First-principles data

formula; space group; case; method; remark; result; measured
tetragonal Ir₄Mg₃Si; I4/mmm; -; PET-MAD-S 1.6 (machine-learned potential); without LO-TO splitting; top zone-centre optical mode 397 1/cm; -
orthorhombic ordered Si₁.₅Ge₀.₅C; C222; -; r2SCAN meta-GGA; -; longest Ge bond length in the first coordination shell 2.263 Å; -
CdZn3SnO6; R3m; -; r2SCAN meta-GGA; -; "cell length a 3.390 Å; cell parameter along the c axis 41.99 Å; crystal density 6.237 g/cc; mean nearest-neighbour (NN) spacing 2.017 Å; shortest Sn–neighbor distance in the first coordination shell 2.030 Å; longest Sn bond length in the first coordination shell 2.262 Å"; -
SrRh2Se6; P-31m; -; MACE-MPA-0 (machine-learned potential); -; "arithmetic mean of the Voigt and Reuss shear moduli 17.80 GPa; Young's modulus (Voigt–Reuss–Hill average) 48.28 GPa; stiffness matrix element C11 98.95 GPa; stiffness matrix element C12 66.48 GPa; stiffness matrix element C13 35.54 GPa; stiffness matrix element C33 61.97 GPa"; -
tetragonal Mg₅Zr₄; I4/mmm; -; MACE-MPA-0 (machine-learned potential); without LO-TO splitting; top zone-centre optical mode 226 1/cm; -
monoclinic antimony trisulfide; P2₁/m; -; PET-MAD-S 1.6+D3(BJ) (machine-learned potential); -; cell volume per atom 25 Å³/atom; Sb2S3 (Pnma): volume = 24.30 Å³/atom (diffraction)
cubic copper germanide; Pm3̄m; -; MS1; -; cell volume per atom 12 Å³/atom; -
MgCr5Se8; F-43m; -; DFT (PBEsol); -; cell volume per atom 21 Å³/atom; -
L11 PtCu; -; -; SevenNet-l3i5 (machine-learned potential); -; "stiffness matrix element C44 45.15 GPa; Poisson's ratio (Voigt–Reuss–Hill average) 0.358; polycrystalline longitudinal elastic wave velocity vl 4.111 km/s; vt (polycrystal) 1.931 km/s; Debye temperature from elastic constants 268.4 K"; Debye temperature = 314 K (from the low-temperature heat capacity, on a sample with 50.44 at.% Pt)
monoclinic Na₂PdNiO₄; P2/m; parallel spin configuration; r2SCAN meta-GGA; -; net spin moment 0.2 μB/atom; -
TaNb2ReS8; P-6m2; -; LDA (VWN); -; calculated band gap Eg 0.0 eV; -
cubic CaIn; Pm3̄m; at the lattice parameters of CaLi; r2SCAN meta-GGA; doubtful; Poisson's ratio (Voigt–Reuss–Hill average) 0.216; -
orthorhombic Au₃Cd₄; Immm; -; DFT (PBEsol); -; E_f -0.1 eV per atom; -
orthorhombic Ta₃W₂Co; Cmmm; -; DFT (PBEsol); -; "crystal density 16.98 g/cc; mean nearest-neighbour (NN) spacing 2.721 Å; cell length a 4.494 Å; lattice parameter b 13.48 Å; cell parameter along the c axis 6.260 Å; mean bond length between the Co site and its 8 nearest neighbours 2.718 Å"; -
ScRhCoSi2; F222; -; r2SCAN meta-GGA; -; E_f -0.9 eV per atom; -
orthorhombic scandium digermanide; Cmcm; biaxially strained by -1.6% in the (001) plane; r2SCAN meta-GGA; -; cell volume per atom 18 Å³/atom; -
ZnS; P63/mmc; -; DFT-LDA; -; calculated band gap Eg 1.6 eV; ZnS (zincblende, F-43m): band gap = 3.66 eV (300 K)
monoclinic Pb₂MgZnS₄; Pm; -; WC; -; calculated band gap Eg 1.8 eV; -
Ir3Pt2Al5; P4/mmm; -2% biaxial strain in the (001) plane; r2SCAN meta-GGA; -; ε⊥ (normal to the (001) plane) 2.782 %; -
rhombohedral KBiZr₂O₆; R3; -; MACE-MPA-0 (machine-learned potential); without LO-TO splitting; top zone-centre optical mode 728 1/cm; -
tetragonal Ti₄CoHg₃; P4/mmm; -; HSE12; -; calculated band gap Eg 0.0 eV; -
Cs2CaCd2Te4; C2/m; -; r2SCAN meta-GGA; -; effective mass of electrons 0.42 m_e; -
monoclinic VPtS₂Se₂; Pm; -; rev-vdW-DF2; -; cell volume per atom 19 Å³/atom; -
trigonal La₂GeBr₂; P3̄m1; -; LDA+SOC; doubtful: the gap is so narrow that the bands may be inverted; directionally averaged hole effective mass (harmonic mean) 0.799 m_e; -